First-principles data

We ran DFT (LDA) on primitive-mixed CuAu Cu2ZnSnS4 and found that its D(E) averaged from about 0.2 eV below to about 0.2 eV above E_F is 0.062 states/eV per atom.

We ran PET-MAD-S 1.6 (machine-learned potential) on orthorhombic InS (Pnnm) and found that its formation enthalpy is -0.7 eV per atom. When it is measured, the formation enthalpy is -140.6 kJ/mol (298 K).

We ran MACE-MPA-0 (machine-learned potential) on NbRu5 (Cmmm) and found that its incompressibility is 269 GPa.

When WRh3Al4 (Pmmm) is calculated with DFT-r2SCAN, the V/N is 14 Å³/atom.

When Ba2Ge (Fm-3m) is calculated with DFT-r2SCAN, the V/N is 43 Å³/atom. Experiment gives Ba2Ge (Pnma) a volume of 38.42 Å³/atom (diffraction).

When monoclinic ZnWO4 ([001] axis strained uniaxially by -2.4%) is calculated with DFT-r2SCAN, the strain energy per atom is 4.263 meV atom⁻¹ and the longitudinal stress in uniaxial tension (+) or compression (−) is -5.150 GPa.

We ran DFT-HSE06 on Mg3AlGaS6 (R3m) and found that its calculated direct band gap is 1.290 eV.

We ran PET-MAD-S 1.6 (machine-learned potential) on wurtzite AlAs (P63mc) (-1.2% uniaxial strain along [0001]) and found that its isotropic average of the lattice thermal conductivity tensor at 300 K is 89.48 W m-1 K-1, its κ_L perpendicular to c at 300 K is 89.27 W m-1 K-1, its lattice thermal conductivity parallel to c (300 K) is 89.91 W m-1 K-1 and its average κ_L at 300 K (isotopically pure) is 89.48 W m-1 K-1. As measured, unstrained AlAs (F-43m) has a thermal conductivity of 98 W/(m K) (300 K) and a thermal conductivity of 84 W/(m K) (bulk, approximate value).

When Mo2RuIr5Al4 (I4/mmm) is calculated with DFT-r2SCAN (remark: doubtful), the MoIr3Al2–MoRu3Al2 mixing energy (P4/mmm endmembers as reference) is -16.69 meV atom⁻¹.

When InGa2B2Bi5 (R3m) is calculated with HSE12s, the calculated bandgap is 0.0 eV.

When Sn3InO (Pm-3m) ((001) biaxial strain, ε = +1%) is calculated with DFT-HSE06, the calculated bandgap is 0.0 eV.

When Al5P4As (I-4m2) is calculated with GFN1-xTB (tight binding), the frequency of the lowest Γ-point optical mode (negative values denote imaginary frequencies) is 70.67 cm^-1.